CaPd3Ge (space group Imma) by HSE06 (remark: doubtful: it relaxed to a cell whose proportions differ from the given one's by over 8%) → density of states within about 0.2 eV of the Fermi energy 0.350 states/eV per atom
Ge2HgS2Te (space group P-3m1), 1.5 GPa by TM → density of states within about 0.2 eV of the Fermi energy 0.164 states/eV per atom
Au7Al3 (space group C2/m) by r²SCAN+SOC → density of states within about 0.2 eV of the Fermi energy 0.230 states/eV per atom
CrPt4Au3 (space group I4/mmm), keeping the CrPt4Cu3 lattice by GGA-PBEsol → density of states within about 0.2 eV of the Fermi energy 0.654 states/eV per atom, electron spin polarization in an energy window around E_F 31.52 %, maximum spin magnetic moment on a single atom 2.301 Bohr magnetons
HfAuZn4 (space group F-43m) by HSE06 → density of states within about 0.2 eV of the Fermi energy 0.530 states/eV per atom
Hf5TaGeC3 (space group P3m1) by r²SCAN → density of states within about 0.2 eV of the Fermi energy 0.442 states/eV per atom
Zr5Te4 (space group I4/m), (001) plane strained biaxially by +1.6% by r²SCAN → density of states within about 0.2 eV of the Fermi energy 0.626 states/eV per atom, elastic strain energy 5.123 meV/atom, avg. in-plane stress (+ = tension) 1.904 GPa
MnCo2In3 (space group P4/mmm) by LDA → density of states within about 0.2 eV of the Fermi energy 0.868 states/eV per atom, electron spin polarization in an energy window around E_F -31.39 %, maximum spin magnetic moment on a single atom 3.625 Bohr magnetons
UCu2Si2 (space group P4/nmm), (100) plane strained biaxially by +2% by GGA-PBEsol → density of states within about 0.2 eV of the Fermi energy 1.576 states/eV per atom, electron spin polarization in an energy window around E_F 79.56 %, maximum spin magnetic moment on a single atom 1.933 Bohr magnetons, elastic strain energy 7.507 meV/atom, avg. in-plane stress (+ = tension) 3.769 GPa [lab value: unstrained UCu2Si2 (I4/mmm): ordered moment = 2 μB (for U, neutron powder diffraction)]
Zr2WSi2 (space group P4/mbm) by HSE12s → density of states within about 0.2 eV of the Fermi energy 0.254 states/eV per atom
MnFeRhGe (space group F-43m) by r²SCAN → density of states within about 0.2 eV of the Fermi energy 0.654 states/eV per atom, mean magnitude of the group velocity on the Fermi surface 2.100 10⁵ m/s, electron spin polarization in an energy window around E_F 63.34 %, G_VRH 75.36 GPa, Hill Young's modulus E_H 191.1 GPa, elastic stiffness coefficient c11 189.8 GPa
CaNiSnGe2 (space group I4mm) by rMS-RPBEl → density of states within about 0.2 eV of the Fermi energy 0.349 states/eV per atom
ZrTaMo4 (space group Cmmm) by WC → density of states within about 0.2 eV of the Fermi energy 0.537 states/eV per atom
Zr6MnSn2 (space group P-62m), 4 GPa by r²SCAN → density of states within about 0.2 eV of the Fermi energy 1.016 states/eV per atom
PdPt2AsTe (space group P21/m), on the lattice of PdNi2AsTe by SG4 → density of states within about 0.2 eV of the Fermi energy 0.515 states/eV per atom
RhCo7 (space group Fm-3m) by GGA-PBEsol → density of states within about 0.2 eV of the Fermi energy 1.270 states/eV per atom, electron spin polarization in an energy window around E_F -57.61 %, G_VRH 116.2 GPa, Hill Young's modulus E_H 299.6 GPa, elastic stiffness coefficient c11 330.7 GPa, elastic stiffness coefficient c12 190.3 GPa